LaHCl [R$\bar{3}$m, No. 166] by vdW-DF-cx -> volume 22.2 Å³/atom
RbI$_{7}$ [P2$_{1}$/c, No. 14] by r2SCAN+rVV10 -> volume 46.1 Å³/atom
inverse spinel magnesium orthotitanate [Imma, No. 74] by r²SCAN -> volume 10.7 Å³/atom
YBi2TcO8 [C2/m] by r²SCAN -> volume 14.7 Å³/atom
LaTa6Ru3 [P4/mmm] by r²SCAN -> volume 17.9 Å³/atom
PbF4 [I4/mmm] by r²SCAN -> volume 14.7 Å³/atom [experimental value: volume = 14.48 Å³/atom (diffraction)]
γ-copper(I) iodide by r2SCAN+rVV10 -> volume 26.7 Å³/atom [experimental value: volume = 27.74 Å³/atom (diffraction)]
ThPd2Ge2 [I4/mmm] by r²SCAN -> volume 18.9 Å³/atom
NpAsTe [P2$_{1}$/m, No. 11] by r²SCAN -> volume 26.7 Å³/atom
ThPd$_{2}$ [Cmcm, No. 63] by r²SCAN -> volume 20.8 Å³/atom
NbPtGe [Pnma, No. 62] by r²SCAN -> volume 16.0 Å³/atom
F16PdSb2Zn [#2] by r2SCAN+rVV10 -> volume 14.0 Å³/atom
lead(IV) sulfide (PbS$_{2}$) [I4/mcm, No. 140] by r2SCAN+rVV10 -> volume 23.4 Å³/atom
Pt2B2N [I4/mmm] by GGA-PBE -> volume 14.5 Å³/atom
PaO(PO4) [C2/c] by r²SCAN -> volume 15.8 Å³/atom
NaTe$_{2}$O$_{4}$Cl [P4/mmm, No. 123] by r2SCAN+rVV10 -> volume 14.8 Å³/atom
La$_{2}$MgGa$_{2}$O$_{7}$ [P$\bar{4}$2$_{1}$m, No. 113] by r²SCAN -> volume 14.4 Å³/atom
Rh$_{2}$TiTe$_{4}$ [C2/m, No. 12] by r2SCAN+rVV10 -> volume 23.3 Å³/atom
orthorhombic samarium fluoride by r²SCAN -> volume 12.8 Å³/atom [experimental value: volume = 13.00 Å³/atom (diffraction)]
CaLa$_{2}$Pt$_{2}$ [Pmmn, No. 59] by r2SCAN+rVV10 -> volume 28.6 Å³/atom
ordered Cs$_{0.5}$Li$_{0.5}$Ir$_{2}$Si$_{2}$ [P4mm, No. 99] by GGA-PBE -> volume 20.3 Å³/atom
MoIrP [Pnma, No. 62] by r²SCAN -> volume 13.8 Å³/atom
yttrium oxyfluoride (YOF) [R$\bar{3}$m, No. 166] by r2SCAN+rVV10 -> volume 14.2 Å³/atom [experimental value: volume = 13.10 Å³/atom (diffraction)]
W$_{3}$TcGeAs$_{5}$ [Cm, No. 8] by r²SCAN -> volume 17.3 Å³/atom